AM05 predicts that WPd$_{2}$ [Immm] ((001)-plane biaxial strain: +2%) has a volume of 14.8 Å³/atom.

LDA gives Sc$_{3}$S$_{2}$ [R-3m] (+1.2% [0001] uniaxial strain) a volume of 18.4 Å³/atom.

r2SCAN gives SrSn$_{2}$As$_{2}$ [C2/m] a volume of 28.0 Å³/atom. Experiment gives SrSn2As2 (R3m) a volume of 27.27 Å³/atom (diffraction).

r²SCAN+rVV10 predicts that TiFeNiSi$_{2}$ [I-4m2] has a volume of 12.7 Å³/atom.

HSE06 predicts that LiCuIn2Te4 [I-4] has a volume of 31.7 Å³/atom.

r2SCAN predicts that Cs$_{2}$SeF$_{2}$BrCl$_{3}$ [Fmm2] has a volume of 30.1 Å³/atom.

r2SCAN gives Ni$_{4}$BC [P4/mmm] a volume of 9.1 Å³/atom.

PET-OMat-S (machine-learned potential) gives Mn2Co3In [Cmmm] a volume of 12.7 Å³/atom.

PET-OMat-S (machine-learned potential) predicts that PbMgCd2Zn2Se6 [Cm] has a volume of 27.8 Å³/atom.

HSE06 predicts that rhombohedral CsGeCl$_{3}$ [R3m] has a volume of 33.7 Å³/atom.

PBEsol predicts that Tl$_{2}$ZrCl$_{4}$Br$_{2}$ [C2/m] has a volume of 29.2 Å³/atom.

LDA gives AgPdSn$_{2}$ [P4/mmm] (remark: doubtful: it relaxed to a cell whose proportions differ from the given one's by over 8%) a volume of 19.4 Å³/atom.

MACE-MPA-0 (machine-learned potential) predicts that In$_{4}$Bi [P-3m1] (-1.6% [1-100] uniaxial strain) has a volume of 28.8 Å³/atom.

PET-OMat-S+D3(BJ) (machine-learned potential) predicts that GaSBr [C2/m] has a volume of 25.9 Å³/atom.

LDA predicts that ordered Mg$_{2}$PtIn$_{0.5}$Al$_{0.5}$ [P-6m2] has a volume of 18.1 Å³/atom.

r²SCAN+rVV10 predicts that PtNiCuAl$_{3}$ [P3m1] (-2.4% [1-100] uniaxial strain) has a volume of 12.8 Å³/atom.

r2SCAN predicts that Mg$_{2}$Cd$_{4}$S$_{3}$Se$_{3}$ [P3m1] has a volume of 26.2 Å³/atom.

r²SCAN+SOC gives HfTiBS [P-3m1] a volume of 14.6 Å³/atom.

r2SCAN predicts that wurtz-kesterite Ag$_{2}$ZnSiS$_{4}$ (-1% [001] uniaxial strain) has a volume of 20.8 Å³/atom.

PET-OMat-S (machine-learned potential) predicts that CdHBr [P1] has a volume of 29.8 Å³/atom.

PBEsol predicts that ordered Mg$_{0.75}$Zn$_{0.25}$Se [R-3m] (at 10 GPa) has a volume of 17.6 Å³/atom.

HSE06 gives ordered Hg$_{0.25}$Zn$_{0.75}$Te [Amm2] a volume of 30.5 Å³/atom.

PBEsol predicts that ordered CaMgAu$_{2}$Al$_{0.5}$Ga$_{0.5}$ [C222] ((010)-plane biaxial strain: -3%) has a volume of 20.2 Å³/atom.

PBEsol gives PdAl$_{6}$Ge$_{2}$ [P-62m] a volume of 16.7 Å³/atom.

r2SCAN gives Ga2NSb [Pmc21] (at 6 GPa) a volume of 17.6 Å³/atom.

r2SCAN predicts that Ir$_{2}$NiCuAl$_{4}$ [Cmmm] has a volume of 12.9 Å³/atom.

r2SCAN predicts that Sc2GeSe [R-3m] has a volume of 20.9 Å³/atom.

PBEsol gives LiAgS [F-43m] a volume of 17.1 Å³/atom.

r2SCAN predicts that MgAl$_{2}$GeN$_{4}$ [I-42m] ((100)-plane biaxial strain: +3%) has a volume of 11.3 Å³/atom.

r2SCAN predicts that WGe$_{5}$C$_{6}$ [C222] has a volume of 12.4 Å³/atom.

r2SCAN predicts that ordered AgIn$_{0.5}$Al$_{0.5}$SSe [P1] has a volume of 24.5 Å³/atom.

HSE06 predicts that Bi2O2Te [I4/mmm] has a volume of 20.1 Å³/atom.